Computed values

Q: What does HSE give for trigonal ZrTaSe3Te in P3m1, no. 156 (external pressure of 4 GPa)?
A: The DOS within ~0.2 eV of EF is 0.478 states/eV per atom.

Task: estimate the PET-OMat-S (machine-learned potential) result for cubic Ni4MnGe3 in Im-3m, no. 229 (remark: not the ground state).
Answer: lowest optical phonon frequency at Γ (imaginary shown as negative) -59.99 cm⁻¹

When unstrained V2O3 (R-3c) is measured, the ordered moment is 1.2 μB (for V).
Q: What does r²SCAN+rVV10 give for corundum-type V2O3 in R-3c, no. 167 (+2.4% [0001] uniaxial strain, lateral dimensions fixed)?
A: The DOS within ~0.2 eV of EF is 0.484 states/eV per atom, the spin polarization near the Fermi level is 100 % and the maximum local spin moment is 1.670 μB.

Task: estimate the DFT-LDA result for trigonal LaPtSbO6 in P312, no. 149 (under biaxial strain of -1.6% in the (0001) plane).
Answer: E_strained − E_unstrained 5.648 meV atom⁻¹ and mean in-plane stress σ∥ (positive = tensile) -4.132 GPa

Q: What does LC-ωPBE give for In2GaAlP3Sb in Cm (+2% biaxial strain in the (001) plane) (remark: without LO-TO splitting)?
A: The top zone-centre optical mode is 403 cm⁻¹.

Q: What does HSEsol give for monoclinic AgTeO3 in P21/m, no. 11?
A: The average volume per atom is 13.4 Å³ per atom.

Q: What does DD-RSH-CAM give for RaIn2H6 in R3m?
A: The calculated minimum vertical band gap is 3.708 eV.

Task: estimate the GGA-PBEsol result for BaCa3Sn8 in R32.
Answer: lowest optical phonon frequency at Γ (imaginary shown as negative) -60.52 cm⁻¹

Task: estimate the r²SCAN result for tetragonal Al3PSb2 in I-4m2, no. 119 (under biaxial strain of -1% in the (110) plane).
Answer: lowest optical phonon frequency at Γ (imaginary shown as negative) 66.37 cm⁻¹, directionally averaged lattice thermal conductivity κL at 300 K 32.30 W/mK, κ_lat ⊥ c at 300 K 36.08 W/mK and mean phonon thermal conductivity κph at 300 K, excluding phonon-isotope scattering 33.07 W/mK

Q: What does MACE-MPA-0 (machine-learned potential) give for trigonal SrIrRhSe6 in P312, no. 149?
A: The lowest optical phonon frequency at Γ (imaginary shown as negative) is -33.89 cm⁻¹.

Task: estimate the rev-vdW-DF2 result for Ag2ScF5 in Immm (at 6 GPa).
Answer: average volume per atom 13.4 Å³ per atom

Task: estimate the PET-OMat-S (machine-learned potential) result for tetragonal Zr2NiSi2 in P4/mbm, no. 127.
Answer: lowest optical phonon frequency at Γ (imaginary shown as negative) 92.88 cm⁻¹

Experimentally, Si (diamond cubic, Fd-3m) has a highest zone-centre phonon of 520 cm⁻¹ (single crystal, micro-Raman).
Task: estimate the GFN1-xTB (tight binding) result for open-framework Si (Si24) in Cmcm, no. 63 (remark: without LO-TO splitting).
Answer: top zone-centre optical mode 478 cm⁻¹

Q: What does LDA (VWN) give for tetragonal CaCu2Zn2 in I4/mmm, no. 139?
A: The DOS within ~0.2 eV of EF is 0.439 states/eV per atom.

Q: What does HSE give for monoclinic Zr6InGa2N3 in C2/m, no. 12?
A: The formation energy per atom is -1.18 eV atom⁻¹.

Task: estimate the r²SCAN result for monoclinic ordered Sn0.25Si0.125Ge0.625 in Cm, no. 8 (remark: doubtful: the gap is so narrow that the bands may be crossed or inverted).
Answer: calculated band gap 0.05 eV

Q: What does HSE give for rhombohedral In2Al5P3As4 in R3m, no. 160 (-4.5% [0001] uniaxial strain, lateral dimensions fixed)?
A: The calculated band gap is 1.73 eV.

Task: estimate the r²SCAN+SOC result for rhombohedral ordered Sn0.1Ge0.3Si0.6 in R3m, no. 160 ((0001) biaxial strain, ε∥ = +2.4%, ε⊥ = 0).
Answer: E_strained − E_unstrained 15.52 meV atom⁻¹ and mean in-plane stress σ∥ (positive = tensile) 4.410 GPa

Q: What does HSE12s give for Zr2CrAu in Fm-3m?
A: The calculated band gap is 0.00 eV.

Task: estimate the BLYP result for cooperite (PtS) (under +2.25% shear between [110] and [001]).
Answer: E_strained − E_unstrained 0.977 meV atom⁻¹ and stress in shear 0.686 GPa

Task: estimate the rev-vdW-DF2 result for ScNiSn in F-43m.
Answer: C44 33.82 GPa, Poisson's ratio from the Hill-averaged bulk and shear moduli 0.315, speed of sound (longitudinal, polycrystalline) 4.934 km/s, polycrystalline shear wave velocity 2.563 km/s and θD from the mean sound velocity 318.7 K

Q: What does r²SCAN+D3(BJ) give for rhombohedral HfSe2 in R-3m, no. 166 ((0001) biaxial strain, ε∥ = +3%, ε⊥ = 0)?
A: The E_strained − E_unstrained is 19.92 meV atom⁻¹ and the mean in-plane stress σ∥ (positive = tensile) is 3.966 GPa.

Q: What does HSE give for trigonal ordered In0.25Ga0.75P0.5As0.5 in P3m1, no. 156 (external pressure of 4 GPa)?
A: The change in cell volume is -4.747 %.

Task: estimate the WC result for orthorhombic Nb2WSi6 in C222, no. 21 (with the lattice vectors of V2WSi6).
Answer: DOS within ~0.2 eV of EF 0.326 states/eV per atom

Q: What does MACE-MPA-0 (machine-learned potential) give for orthorhombic Y2Co2Ga in Immm, no. 71?
A: The average volume per atom is 18.4 Å³ per atom.

Task: estimate the GGA-PBEsol result for cubic ScZr3C in Pm-3m, no. 221.
Answer: average volume per atom 19.3 Å³ per atom

Task: estimate the HSE result for hexagonal CaPdGe in P63/mmc, no. 194.
Answer: calculated band gap 0.00 eV

Task: estimate the SevenNet-l3i5 (machine-learned potential) result for rhombohedral LaPdCuZn in R3m, no. 160 (remark: without LO-TO splitting).
Answer: top zone-centre optical mode 200 cm⁻¹

Task: estimate the HSE result for rhombohedral IrAuCu2 in R3m, no. 160 (with the lattice vectors of NiAuCu2).
Answer: calculated band gap 0.00 eV

Q: What does GGA-PBEsol give for Cd4SeTe3 in Pm (-1.5% biaxial strain in the (001) plane, other dimensions held) (remark: without LO-TO splitting)?
A: The top zone-centre optical mode is 185 cm⁻¹.

Task: estimate the BLYP result for monoclinic Y3GeTe2 in C2/m, no. 12.
Answer: DOS within ~0.4 eV of EF 0.367 states/eV per atom

Task: estimate the HISS+SOC result for LaNi2PN in Cmcm.
Answer: average volume per atom 13.5 Å³ per atom